DFT results

MgCuAl (Imma), at 5 GPa by PET-OMAD-S (machine-learned potential) (remark: without LO-TO splitting) -> maximum zone-center phonon frequency (no LO-TO splitting) 469 cm-1
MgRhF₆ (R-3, no. 148) by DFT-PBEsol (remark: without LO-TO splitting) -> maximum zone-center phonon frequency (no LO-TO splitting) 623 cm-1
AgCuCdSiTe₄ (I-4, no. 82) by DFT (LDA) (remark: without LO-TO splitting) -> maximum zone-center phonon frequency (no LO-TO splitting) 347 cm-1
SiO2 (P21), at 4 GPa by DFT-r2SCAN (remark: without LO-TO splitting) -> maximum zone-center phonon frequency (no LO-TO splitting) 1277 cm-1 [experiment: SiO2 (rutile (stishovite), P42/mnm) at ambient pressure: highest zone-centre phonon 967 cm⁻¹ (Raman scattering)]
FrCdCl₃ (Pm-3m, no. 221), shear strain of +0.75% between the [110] and [001] directions by SG4 (remark: without LO-TO splitting) -> maximum zone-center phonon frequency (no LO-TO splitting) 221 cm-1
V₂TiS₅Te (P3m1, no. 156) by rVV10 (remark: without LO-TO splitting) -> maximum zone-center phonon frequency (no LO-TO splitting) 382 cm-1
YPt₂Zn (P4/mmm, no. 123) by DFT-r2SCAN (remark: without LO-TO splitting) -> maximum zone-center phonon frequency (no LO-TO splitting) 208 cm-1
TaIrRhZn (I-4m2), +0.75% uniaxial strain along [001] by PET-OMat-S (machine-learned potential) (remark: without LO-TO splitting) -> maximum zone-center phonon frequency (no LO-TO splitting) 193 cm-1
LaSc₂AlN₄ (Pmmm, no. 47), cell parameters taken from YSc₂AlN₄ by DFT-HSE06 (remark: without LO-TO splitting) -> maximum zone-center phonon frequency (no LO-TO splitting) 717 cm-1
Sr₆Se₃TeS₂ (C2/m, no. 12), cell parameters taken from Ba₆Se₃TeS₂ by PET-OMAD-S (machine-learned potential) (remark: without LO-TO splitting) -> maximum zone-center phonon frequency (no LO-TO splitting) 164 cm-1
CaHfSb₂ (R3m, no. 160) by DFT-HSE06 (remark: without LO-TO splitting) -> maximum zone-center phonon frequency (no LO-TO splitting) 191 cm-1
rock-salt GaTe (Fm-3m) by DFT-PBEsol (remark: without LO-TO splitting) -> maximum zone-center phonon frequency (no LO-TO splitting) 94 cm-1 [experiment: GaTe (monoclinic, C2/m): highest zone-centre phonon 283.8 cm⁻¹ (angle-resolved polarized Raman)]